Lattice constant a: theory against experiment

CeS2 (P4/nmm)
- experiment: 4.09 Å (tetragonal (pseudocubic))
- calculated, r²SCAN: 4.136 Å
- calculated, PBEsol: 4.005 Å

ThAs (Fm-3m)
- experiment: 5.97 Å (rock-salt)
- experiment: 5.978 Å (NaCl type)
- experiment: 5.972 Å (NaCl type)
- calculated, r²SCAN: 6.013 Å

Pd5InP (P4/mmm)
- experiment: 3.93 Å (powder, Rietveld refinement)
- experiment: 3.928 Å (tetragonal)
- calculated, r²SCAN: 3.954 Å
- calculated, PBE: 3.981 Å

elpasolite Cs2LiLuCl6
- experiment: 10.409 Å (elpasolite)
- calculated, r²SCAN: 10.4 Å
- calculated, PBE: 10.55 Å
- calculated, HSE06: 10.49 Å

BaMnF6 (R-3m)
- experiment: 7.35 Å (BaGeF6 type, X-ray powder diffraction)
- calculated, PBEsol: 7.318 Å

NaTiS2 (R-3m)
- experiment: 3.469 Å (diffraction)
- calculated, LDA: 3.437 Å
- calculated, PBEsol: 3.474 Å

CaNi12B6 (R-3m)
- experiment: 9.528 Å (diffraction)
- calculated, PBE: 9.505 Å

Y3Au3Sb4 (I-43d)
- experiment: 9.821 Å (Au3Y3Sb4 type)
- experiment: 9.818 Å (diffraction)
- calculated, r²SCAN: 9.906 Å

double perovskite Ba2ScTaO6 (Fm-3m)
- experiment: 8.226 Å (powder, synchrotron X-ray diffraction)
- experiment: 8.231 Å (X-ray powder diffraction)
- calculated, PBEsol: 8.199 Å
- calculated, r²SCAN: 8.237 Å
- calculated, HSE06: 8.221 Å

TlAlSe2 (I4/mcm)
- experiment: 8.131 Å
- calculated, PBEsol: 7.981 Å
- calculated, LDA: 7.862 Å

Th3Si2 (P4/mbm)
- experiment: 7.841 Å (tetragonal)
- experiment: 7.84 Å (x-ray diffraction)
- experiment: 7.835 Å (diffraction)
- calculated, HSE06: 7.849 Å
- calculated, LDA: 7.701 Å
- calculated, PBEsol: 7.748 Å

defect stannite HgIn2Te4
- experiment: 6.186 Å (defect stannite)
- experiment: 6.17 Å (defect stannite, 298 K)
- calculated, r²SCAN: 6.266 Å
- calculated, PBE0: 6.255 Å
- calculated, PBE: 6.319 Å

PtCo3 (Pm-3m)
- experiment: 3.664 Å
- calculated, r²SCAN: 3.653 Å
- calculated, PBEsol: 3.605 Å

quaternary Heusler MnRhCoSn (F-43m)
- experiment: 6.149 Å (powder XRD)
- calculated, PBEsol: 6.076 Å
- calculated, r²SCAN: 6.144 Å

YNiAl (P-62m)
- experiment: 7.045 Å (hexagonal ZrNiAl type, 300 K, powder XRD)
- calculated, r²SCAN: 6.936 Å
- calculated, HSE06: 6.982 Å
- calculated, PBE0: 6.979 Å

vacancy-ordered double perovskite Rb2PdBr6 (Fm-3m)
- experiment: 10.38 Å
- experiment: 10.25 Å (K2PtCl6 type)
- calculated, rev-vdW-DF2: 10.35 Å
- calculated, r²SCAN: 10.47 Å
- calculated, PBEsol: 10.32 Å